DFT results

In2GaAlAs4 (space group Pmm2) by DFT-LDA -> cell volume per atom 24.8 Å³ per atom
fcc La (space group #225) by revTPSS -> cell volume per atom 34.6 Å³ per atom; vs measured: volume 37.30 Å³/atom (diffraction)
La3ScO6 (space group Amm2) by MACE-MPA-0 (machine-learned potential) -> cell volume per atom 16.0 Å³ per atom
Ta3AlC2 MAX phase by MACE-MPA-0 (machine-learned potential) -> cell volume per atom 13.1 Å³ per atom; vs measured: volume 13.18 Å³/atom (293 K, diffraction)